Computed values

Ti3TaCN3 [P4/mmm, tetragonal] / SevenNet-l3i5 (machine-learned potential) / bulk modulus B: 270 GPa
InAl2P2Sb [Cm, monoclinic] / PBEsol / bulk modulus B: 65 GPa
Li2CdZnSb2 [R3m, rhombohedral] / PBEsol / bulk modulus B: 45 GPa
SrB2Se4 [Cccm, orthorhombic] / PET-OMAD-S+D3(BJ) (machine-learned potential) / bulk modulus B: 42 GPa
InGa6As7 [I-4m2] / GFN1-xTB (tight binding) / bulk modulus B: 58 GPa
Hf2CdN [Cmcm, orthorhombic] / PBEsol / bulk modulus B: 148 GPa
La2Zn2GeSn [P-6m2, hexagonal] / PBEsol / bulk modulus B: 73 GPa
Be2Mg2STe3 [Pmm2] / BLYP+D4 / bulk modulus B: 53 GPa
Au3VTe4 [P-43m, cubic] / LDA / bulk modulus B: 32 GPa
NiAs2 [C2/c, monoclinic] / PET-OMAD-S (machine-learned potential) / bulk modulus B: 83 GPa
Nb2Mo4RhPt [Pmmm] / PBEsol / bulk modulus B: 262 GPa
Ti2PtS3Se3 [P3m1] / rVV10 / bulk modulus B: 41 GPa
sylvanite (AuAgTe4) / PET-OMAD-S (machine-learned potential) / bulk modulus B: 33 GPa; vs experimental value: bulk modulus = 41.1 GPa (low-pressure monoclinic P2/c, single crystal, 300 K, high-pressure XRD)
Ta4FeCo [I422] / HSE06 / bulk modulus B: 237 GPa
SrB2C2 [I4/mcm, tetragonal] / PET-OMAD-S (machine-learned potential) / bulk modulus B: 133 GPa
NbV2SiC4 [P3m1, trigonal] / MACE-MPA-0 (machine-learned potential) / bulk modulus B: 156 GPa
Mg3Sc2Fe [P4/mmm, tetragonal] / PBEsol / bulk modulus B: 56 GPa
TiNbCN [R-3m] / PBEsol / bulk modulus B: 298 GPa
MgHg2Zn2Se5 [Imm2, orthorhombic] / PBEsol / bulk modulus B: 55 GPa
TaSnSe2 [P-6m2, hexagonal] / PBEsol / bulk modulus B: 68 GPa
CuAgGa2Se2Te2 [P1, triclinic] / PET-OMat-S (machine-learned potential) / bulk modulus B: 48 GPa
Zr8CN [Fm-3m, cubic] / HSE06 / bulk modulus B: 137 GPa
In2Ga2As3Sb [P3m1] / PBEsol / bulk modulus B: 55 GPa
Ca3SiO [Imma] / PBEsol / bulk modulus B: 64 GPa